Within PET-OMat-S (machine-learned potential), Mn2AgAl3 (#123) is found to have a shear modulus (Hill average) of 62.71 GPa, a Young's modulus (Hill average) of 160.0 GPa, an elastic constant C11 of 259.3 GPa, an elastic constant C12 of 62.45 GPa, an elastic constant C13 of 83.47 GPa and an elastic constant C33 of 134.9 GPa. Within WC, Sr2AuP (#160) is found to have a volume of 30.0 Å³/atom. Within WC, NbAg2 (#71) is found to have a density of states within about 0.2 eV of the Fermi level of 0.483 states/eV per atom and a mean Fermi velocity of 3.931 10⁵ m/s. CrHfF6 (I4/mmm) (spins alternating (001) planes) was studied in HSE06 (remark: doubtful: it includes the strain energy of another functional's geometry), where its energy relative to the ferromagnetic start equals -4.59 meV per Cr atom. Measurements on unstrained TiPdGe (P-62m) find a volume of 15.52 Å³/atom (293 K, diffraction). Within PET-OMat-S (machine-learned potential), TiPdGe (#189) (uniaxial [1-100] strain of -1%) is found to have a volume of 15.8 Å³/atom. Within LDA, V2CrCu (#123) is found to have a density of states within about 0.2 eV of the Fermi level of 0.955 states/eV per atom and a mean Fermi velocity of 2.599 10⁵ m/s. ordered Mg0.25Cd0.25Zn0.5S (#160) (biaxially strained by -1.5% in the (0001) plane) was studied in LDA, where its mean electron mass equals 0.17 m_e. C16H10HgN4O2 (#2) (at a pressure of 3 GPa) was studied in r2SCAN+D3(BJ), where its hole mass (harmonic mean over directions) equals 1.322 m_e. Within MACE-MPA-0 (machine-learned potential), anti-Ruddlesden-Popper Sr4Sb2O (I4/mmm) is found to have a lowest optical phonon at the zone centre (negative if imaginary) of 63.96 cm⁻¹. Within r2SCAN, MgMnSe2 (#115) (at a pressure of 1.5 GPa) is found to have a calculated band gap of 1.48 eV. Be2Zn2S3Se (P3m1) was studied in PBEsol, where its hole mass (harmonic mean over directions) equals 0.433 m_e, its shear modulus (Hill average) equals 42.06 GPa, its Young's modulus (Hill average) equals 107.5 GPa, its elastic constant C11 equals 134.1 GPa and its elastic constant C12 equals 54.47 GPa. Within PBEsol, ordered PbS0.75Te0.25 (#38) (remark: doubtful: the gap is so narrow that the bands may be crossed or inverted) is found to have a calculated smallest direct gap of 0.091 eV. LaZn2GaAl (#44) (at a pressure of 4 GPa) was studied in PBEsol, where its volume equals 18.3 Å³/atom. Within PBEsol, In4P2BiSb (#25) (uniaxial ε_[100] = -1.5%, ε⊥ = 0) (remark: doubtful: the k-mesh, or the interpolation on it, may be too coarse) is found to have an energy relative to the unstrained cell of 2.338 meV/atom and a uniaxial stress, positive in tension of -1.279 GPa. PdPbS (#29) (in the PdSnS lattice) was studied in PET-OMat-S (machine-learned potential), where its shear modulus (Hill average) equals 27.65 GPa, its Young's modulus (Hill average) equals 76.63 GPa, its Poisson's ratio (Hill average) equals 0.386, its longitudinal speed of sound in a polycrystal equals 3.938 km/s, its transverse speed of sound in a polycrystal equals 1.698 km/s and its elastic Debye temperature equals 210.6 K. Within GW (G0W0 from r2SCAN), CuCd2GaSe4 (Pmn21) (remark: doubtful) is found to have an extinction coefficient at 589 nm of 0.236. Within HSE06, Cs2H2Te (C2/c) (+2% biaxial strain in the (010) plane) is found to have a lattice constant a of 11.33 Å, a lattice constant b of 6.146 Å, a lattice constant c of 11.20 Å, a density of 3.598 g/cm³, a mean distance to the nearest neighbour of 2.539 Å and a shortest distance from Cs to its first shell of neighbours of 3.669 Å. ZnPbHg6Se8 (#6) was studied in PET-OMat-S (machine-learned potential), where its lowest optical phonon at the zone centre (negative if imaginary) equals 17.12 cm⁻¹. ordered AgSn0.5Si0.5Te2 (#1) (uniaxial ε_[010] = +4.5%, ε⊥ = 0) was studied in PBEsol, where its energy relative to the unstrained cell equals 6.584 meV/atom and its uniaxial stress, positive in tension equals 1.440 GPa. WCo4Al3 (#139) was studied in SevenNet-l3i5 (machine-learned potential), where its volume equals 12.5 Å³/atom. Pb2RuBiO6 (#225) was studied in r2SCAN, where its volume equals 14.8 Å³/atom. Within r2SCAN, LaMn2Al5 (#139) is found to have a volume of 18.0 Å³/atom. KMnVF6 (P312) was studied in PBEsol, where its largest spin moment on one atom equals 4.522 μB. Within PBEsol, ordered TaPtSi0.5Ge0.5 (#6) is found to have an energy of formation of -0.49 eV/atom. Pd4Ag2AlZn (#123) was studied in PBEsol, where its bulk modulus equals 160 GPa. PbLaAlS4 (#11) (in the BaLaAlS4 lattice) was studied in M11, where its calculated band gap equals 7.85 eV. Within optB88-vdW, B4NP2As (#156) (at a pressure of 7.5 GPa) is found to have a calculated band gap of 0.00 eV. In the lab, SnTe (Fm-3m) shows a formation enthalpy of -61.3 kJ/mol (298 K). SnTe (#139) was studied in MS-B86bl, where its energy of formation equals -0.20 eV/atom. In7GaTe3Se5 (P3m1) (at 4.5 GPa) was studied in r2SCAN+rVV10, where its calculated smallest direct gap equals 0.534 eV. GdCoAl5 (#123) was studied in HSE06, where its net moment equals 1.01 μB/atom. Within MACE-MPA-0+D3(BJ) (machine-learned potential), ordered PbMgS1.5Se0.5 (#160) is found to have an elastic constant C44 of 45.07 GPa, a Poisson's ratio (Hill average) of 0.274, a longitudinal speed of sound in a polycrystal of 4.228 km/s, a transverse speed of sound in a polycrystal of 2.358 km/s and an elastic Debye temperature of 278.2 K. TaMo3Se6Te2 (#8) was studied in r2SCAN+D3(BJ), where its density of states within about 0.4 eV of the Fermi level equals 0.367 states/eV per atom.